First-principles data

formula  space group  system  theory  result  measured
SiO2  Ima2  neutral O vacancy (site 3 of 3), 36-atom cell  HSE06@PBE  calculated largest gap near EF 6.619 eV; calculated E_gap (HOMO-LUMO) 6.619 eV  undoped SiO2 (phase not stated): band gap = 9.0 eV (300 K)
monoclinic In2GaAl3N6  Cm, #8  -  GGA-PBE  calculated largest gap near EF 1.728 eV; calculated E_gap (HOMO-LUMO) 1.728 eV  -
trigonal zirconium(IV) oxide  P-3m1, #164  nitrogen dopant on an oxygen site, N doping level: 16.7%  HSE06@PBE  calculated largest gap near EF 2.569 eV; calculated E_gap (HOMO-LUMO) 1.663 eV; total spin magnetic moment of the cell 1 Bohr magnetons; maximum spin magnetic moment on a single atom 0.266 Bohr magnetons  ZrO2 (phase not stated): band gap = 5.8 eV (gate oxide)
rhombohedral Ba2PCl  R-3m, #166  -  MS2  calculated largest gap near EF 1.210 eV; calculated E_gap (HOMO-LUMO) 1.210 eV  -
tetragonal Ge2SiN4  I-42d, #122  neutral germanium antisite on the silicon site, 28-site supercell  HSE06@PBE  calculated largest gap near EF 4.062 eV; calculated E_gap (HOMO-LUMO) 4.062 eV  -
rhombohedral zinc tin trioxide  R32, #155  neutral missing tin atom, 40-site supercell  r²SCAN  calculated largest gap near EF 1.717 eV; calculated E_gap (HOMO-LUMO) 0.000 eV  ZnSnO3 (phase not stated): band gap = 3.5 eV (1e+20 carriers per cm³)
cubic dipotassium sodium aluminum hexafluoride  Fm-3m, #225  silver dopant on a sodium site, sublattice concentration 1/4  r²SCAN  calculated largest gap near EF 4.494 eV; calculated E_gap (HOMO-LUMO) 4.494 eV  -
orthorhombic hafnium germanate  Cmmm, #65  neutral hydrogen at an interstitial site, 24-site supercell  GGA-PBEsol  calculated largest gap near EF 1.762 eV; calculated E_gap (HOMO-LUMO) 0.000 eV  -
rhombohedral LiYS2  R-3m, #166  -  GGA-PBEsol  calculated largest gap near EF 1.732 eV; calculated E_gap (HOMO-LUMO) 1.732 eV  -
tetragonal ordered Hg0.5Zn0.5Te  P-4m2, #115  -  DFT-LDA  calculated largest gap near EF 0.217 eV; calculated E_gap (HOMO-LUMO) 0.217 eV  -
Cd4Se3Te  Cm  Br substituting for Se (site 2 of 3), 1 in 12  GGA-PBE  calculated largest gap near EF 0.365 eV; calculated E_gap (HOMO-LUMO) 0.000 eV  -
orthorhombic dilithium sulfide  Immm, #71  neutral sulfur interstitial, biaxially strained by +3.6% in the (110) plane, cell of 24 atoms  HSE  calculated largest gap near EF 3.119 eV; calculated E_gap (HOMO-LUMO) 3.119 eV  -
trigonal NaLi2H3  P-3m1, #164  -  GGA-PBEsol  calculated largest gap near EF 3.630 eV; calculated E_gap (HOMO-LUMO) 3.630 eV  -
trigonal ordered Hf0.5Zr0.5SSe  P-3m1, #164  -  PBE0@PBE  calculated largest gap near EF 1.852 eV; calculated E_gap (HOMO-LUMO) 1.852 eV  -
monoclinic ordered Sn0.25Ge0.75S0.25Se0.75  Pm, #6  -  r2SCANh  calculated largest gap near EF 1.380 eV; calculated E_gap (HOMO-LUMO) 1.380 eV  -
rhombohedral KPd2O3  R-3m, #166  strontium dopant on a potassium site, sublattice concentration 1/8  r2SCAN+rVV10  calculated largest gap near EF 0.230 eV  -
LiIO3  P3  W substituting for I, 1 in 6  r2SCANh  calculated largest gap near EF 4.001 eV; calculated E_gap (HOMO-LUMO) 0.000 eV; total spin magnetic moment of the cell 1 Bohr magnetons; maximum spin magnetic moment on a single atom 0.263 Bohr magnetons  undoped LiIO3 (P63): band gap = 4.43 eV (experimental indirect gap at room temperature)
rutile-type manganous fluoride  -  neutral missing fluorine atom, 24-site supercell  PBE0  calculated largest gap near EF 2.185 eV; calculated E_gap (HOMO-LUMO) 2.078 eV; total spin magnetic moment of the cell 1 Bohr magnetons; maximum spin magnetic moment on a single atom 4.711 Bohr magnetons  undoped MnF2 (rutile, P42/mnm): band gap = 9.0 eV
cubic ordered Mg2Sn0.5Si0.5O4  F-43m, #216  gallium dopant on a magnesium site, sublattice concentration 1/8  AM05  calculated largest gap near EF 2.447 eV; calculated E_gap (HOMO-LUMO) 0.000 eV  -
K2TaNbO6  P4/mmm  neutral O vacancy (next to 2 Nb), 30-atom cell  r²SCAN  calculated largest gap near EF 2.302 eV; calculated E_gap (HOMO-LUMO) 0.000 eV  undoped KTa0.5Nb0.5O3 (alloy): band gap = 3.6 eV
monoclinic YSc4InN6  Cm, #8  hafnium dopant on a scandium site (site 3 of 4), sublattice concentration 1/8  r²SCAN  calculated largest gap near EF 1.007 eV; calculated E_gap (HOMO-LUMO) 0.000 eV  -
B-ditantalum pentoxide  -  nitrogen dopant on an oxygen site (site 1 of 3), N doping level: 5%  HSE06@PBE  calculated largest gap near EF 2.197 eV; calculated E_gap (HOMO-LUMO) 1.521 eV; total spin magnetic moment of the cell 1 Bohr magnetons; maximum spin magnetic moment on a single atom 0.254 Bohr magnetons  undoped Ta2O5 (phase not stated): band gap = 3.9 eV
orthorhombic ordered Mg0.2Zn0.8O  Imm2, #44  neutral missing zinc atom (site 1 of 2), 30-site supercell  LAK  calculated largest gap near EF 1.906 eV; calculated E_gap (HOMO-LUMO) 0.000 eV  Mg0.2Zn0.8O (wurtzite, P63mc): band gap = 3.58 eV (film, 300 K, UV-Vis transmittance and reflectance)
ZrTiO4  Pnc2  neutral Ti-on-Zr antisite, 24-atom cell  HSE  calculated largest gap near EF 4.320 eV; calculated E_gap (HOMO-LUMO) 4.320 eV  undoped ZrTiO4 (alloy, Pbcn): band gap = 3.65 eV (diffuse reflectance at room temperature)